Calculations on hexagonal Zr<sub>6</sub>OsSb<sub>2</sub> [P-62m, #189] with r2SCAN yield a phonon-limited resistivity at 300 K along the best direction in r2SCAN of 74.09 μΩ cm, a ratio of the highest to the lowest resistivity by direction in r2SCAN of 4.23, a phonon-limited resistivity at 77 K by Ziman's formula in r2SCAN of 32.15 μΩ cm, a rise of the phonon-limited resistivity with temperature at 300 K in r2SCAN of 0.344 % per K, a Drude lifetime of the electrons at 300 K in r2SCAN of 3.4 fs and a plasma energy in r2SCAN of 3.07 eV.
With r²SCAN+rVV10, we obtain for TlSe-type InGaSe2 [I4/mcm] a density of 5.62 g/cm³, an energy above competing phases of 86 meV/atom and a cohesive energy of 3.35 eV/atom.
Calculations on tetragonal PtCdIn [P4<sub>2</sub>/mmc, #131] with r2SCAN yield a density of 10.73 g/cm³, an energy above competing phases of 26 meV/atom, a cohesive energy of 3.51 eV/atom and a states at Fermi level of 0.38 per eV per atom.
With r2SCAN, we obtain for rhombohedral SmO<sub>2</sub>H [R-3m, #166] a volume of 13.2 Å³ per atom.
With r2SCAN, we obtain for GaO(OH) [R3m] a magnetic moment of 0.00 μB per atom.
With PBEsol, we obtain for hexagonal SrZnGe [P6<sub>3</sub>/mmc, #194] a resistivity at 300 K of a square wire 8 nm wide of 131.8 μΩ cm.
With r²SCAN+rVV10, we obtain for TlPbSnTe3 [P3m1] a volume of 32.9 Å³ per atom.
With vdW-DF-cx, we obtain for orthorhombic SnS [Pnma, #62] a volume of 23.7 Å³ per atom. When it is measured, the volume is 24.54 Å³/atom (diffraction).
Calculations on trigonal CaMn<sub>2</sub>P<sub>2</sub> [P-3m1, #164] with HSE06+D3 yield a volume of 19.3 Å³ per atom.
Calculations on K3RhAs [P4/nmm] with r2SCAN yield a density of 2.24 g/cm³, an energy above competing phases of 27 meV/atom, a cohesive energy of 2.52 eV/atom and a states at Fermi level of 0.63 per eV per atom.
Calculations on tetragonal CsPb<sub>2</sub>Cl<sub>5</sub> with r2SCAN yield an electronic permittivity by r2SCAN of 3.79.
With HSE06, of the electrons alone, at long wavelengths, we obtain for monoclinic NaI<sub>2</sub>O<sub>4</sub>F<sub>3</sub> [C2/m, #12] a refractive index of 1.629 and a birefringence of 0.215.
With r2SCAN, we obtain for cubic LiDyPdBi [F-43m, #216] a density of 9.90 g/cm³, an energy above competing phases of 288 meV/atom and a states at Fermi level of 0.52 per eV per atom.
Calculations on Li3FeF6 [Fm-3m] with r²SCAN+U yield a volume of 11.2 Å³ per atom.
Calculations on orthorhombic Li<sub>2</sub>Hg<sub>3</sub>PbBi<sub>4</sub> [Pmmm, #47] with r²SCAN+rVV10 yield a volume of 26.2 Å³ per atom.
Calculations on Zn2TiO4 [Cc] with r2SCAN yield a formation energy of -2.34 eV per atom. Experimentally, Zn2TiO4 (Fd-3m) has a formation enthalpy of -1650 kJ/mol, or -2.443 eV/atom (298 K, experimental value quoted from Kubaschewski's tables).
Calculations on rhombohedral RaHgO<sub>2</sub> [R-3m, #166] with G0W0 with spin-orbit coupling yield a calculated band gap of 4.15 eV.
Calculations on CuInTe2 [I-42d] with r²SCAN+rVV10 yield a calculated band gap of 0.46 eV. Experiment gives it a band gap of 0.95 eV (chalcopyrite, 298 K).
With r2SCAN, we obtain for Na2S2O6 [P321] a volume of 13.9 Å³ per atom.
Calculations on γ-GaSe [R3m, #160] with r2SCAN yield a calculated Kane energy of the transition across the least direct gap of 2.52 eV.
With phonons alone in r²SCAN, at 300 K, we obtain for tetragonal Hf<sub>2</sub>Zn [I4/mmm, #139] a mean free path of electrons at 300 K of 4.6 nm.
With r²SCAN+rVV10, we obtain for monoclinic PbSnS<sub>2</sub> [P2<sub>1</sub>/m, #11] a static dielectric constant of 32.3.
With r2SCAN, we obtain for Na2ThF6 [P321] a volume of 13.1 Å³ per atom.
Calculations on rhombohedral MgCN<sub>2</sub> [R-3m, #166] with r²SCAN, of the electrons alone yield a refractive index of 1.791 and a birefringence of 0.505.